Simulation summary

tetragonal YC2 in I4/mmm, #139, +1% biaxial strain parallel to (001) by rev-vdW-DF2 -> cell volume per atom 14.1 Å³ per atom; vs measured: unstrained YC2 (I4/mmm): volume = 13.95 Å³/atom (diffraction)